DFT results

Crystal  Symmetry  Case  observed  Method  Remark  Calculated bandgap [eV]
MgZn7O8  Pm  +1.6% isotropic strain within the (010) plane  -  PBE0@PBE  -  3.36
NaV2O5  Pmmn  -  optical gap = 0.9 eV (single crystal, 300 K, ellipsometry)  HSE03  -  0.97
IrNi3  R-3m  -  -  DFT-LDA  -  0.00
Sn4AsF4Cl  Cm  (010) in-plane biaxial strain of +3%, no out-of-plane cell relaxation  -  HSE06@PBE  -  1.14
HfZrO4  I41/a  -  -  DFT-LDA  -  4.18
indium(II) selenide  -  2D sheet, uniaxially strained in-plane by +2.4%, normal to a shortest lattice vector  -  GGA-PBE  -  1.28
hafnium titanate  P-4m2  -  HfTiO4 (orthorhombic, Pbcn): optical gap = 3.42 eV (nanostructure, nanocrystalline sputtered film, allowed indirect transition, optical transmission)  optB88-vdW  -  2.34
In2GeSiO7  Cm  -1% biaxial strain in the (010) plane  -  HSE06@PBE  -  4.29
α-quartz silicon dioxide  P3221  -4.5% isotropic strain within the (0001) plane  unstrained SiO2 (quartz, P3121): band gap = 9.0 eV (approximate)  GW (G₀W₀@PBE)  -  9.06
W2Ni3Co3  Amm2  using the W2Rh3Co3 cell parameters  -  WC  -  0.00
MgZrO3  P4mm  -  -  GW (G₀W₀@PBE)  -  3.63
VNbO4  I-4m2  ferromagnetic (101) planes stacked antiferromagnetically  -  HSEsol  -  0.52
BaFe2Al9  P6/mmm  -0.5% isotropic strain within the (0001) plane  unstrained BaFe2Al9 (hexagonal BaFe2Al9 type, P6/mmm): band gap = 0 eV (metallic, no gap)  GGA-PBE  -  0.00
KGaSe2  I-42d  -  -  r²SCAN  -  2.34
SnSi2O6  C2  using the GeSi2O6 cell parameters  -  HSE03  -  5.02
Al2BiSe4  P4/nnc  using the Ga2BiSe4 cell parameters  -  r²SCAN  -  2.65
CDA  P21  -  -  PBE+D3(BJ)  -  3.77
Hf2GeSiO8  I-4  +1.6% biaxial strain in the (001) plane, other dimensions held  -  HSE06@PBE  -  6.33
MoTi2Se6  C2/m  -  -  SCAN  -  0.00
O'3-sodium manganese(III) oxide  -  -  -  GGA-PBE  not the ground state  1.06
Cu3In4  I4/mmm  -1.5% isotropic strain within the (100) plane  -  r²SCAN  -  0.00
TiTaNbN3  C2/m  -  -  r²SCAN  -  0.00
gamma-Zn3P2O8  -  under +4.5% shear between [001] and [010]  -  GGA-PBEsol  -  3.56
AgSbSeTe  P3m1  (0001) in-plane biaxial strain of +2%, no out-of-plane cell relaxation  -  HSE06@PBE  doubtful: the step to a band edge, which was taken from another method's bands, may not hold here  0.51